Calculated properties

compound  space group  case  theory  remark  result  experiment
orthorhombic NbTi3O8  C222  -  LDA  doubtful  DOS within ~0.4 eV of E_F 0.358 states/eV per atom  -
tetragonal MnCo3  P4/mmm  -  MEAM (force field)  -  G_H 71.21 GPa; Hill Young's modulus E_H 189.3 GPa; maximum phonon frequency at Γ (simulation cell) 241.9 cm-1; ν_VRH 0.330; polycrystalline longitudinal sound velocity 5.719 km/s; transverse wave speed c_T in a polycrystalline solid 2.884 km/s  -
VCoSi  F-43m  -2% biaxial strain in the (001) plane  WC  -  hole effective mass (harmonic mean over directions) 0.636 mₑ  -
wurtzite aluminum nitride  P63mc  +1% strain applied along the [11-20] axis  PBE  -  atomic volume 10.7 A^3/atom  unstrained AlN (P63mc): volume = 10.43 Å³/atom (diffraction)
B3 zinc oxide  -  -  LDA  -  calculated lowest direct bandgap 0.604 eV  band gap = 3.27 eV (zinc blende)
orthorhombic VTa2NbO8  Cmmm  -2% (010) biaxial strain  CHGNet 0.3.0 (machine-learned potential)  -  strain energy E_s 12.37 meV per atom; half-trace of the in-plane stress tensor (compression negative) -8.831 GPa  -
VFe5Sn2Ge2  Cm  -  PBE  -  DOS within ~0.2 eV of E_F 0.555 states/eV per atom; spin polarisation near the Fermi level 13.05 %; largest on-site spin moment 2.276 μB  -
rhombohedral Sc2AlGaO6  R3  -  LDA  doubtful: it includes the strain energy of another functional's geometry  heat of formation -3.32 eV/atom  -
tetragonal In2PAs  P-4m2  -  PBE  doubtful: the k-mesh, or the interpolation on it, may be too coarse  G_H 23.88 GPa; Hill Young's modulus E_H 62.38 GPa; stiffness matrix element C11 89.15 GPa; stiffness matrix element C12 29.95 GPa; stiffness matrix element C13 42.30 GPa; stiffness matrix element C33 75.55 GPa  -
Sn3S4Se2  -  two-dimensional crystal, +0.5% in-plane biaxial strain  PBEsol  -  hole effective mass (harmonic mean over directions) 0.464 mₑ  -
tetragonal gallium phosphate  I-4  -  PBEsol  -  atomic volume 15.0 A^3/atom  GaPO4 (P3121): volume = 12.74 Å³/atom (293 K, diffraction)
orthorhombic In2Mn2Ga2O9  Pbam  -  r2SCAN  -  largest on-site spin moment 2.900 μB  -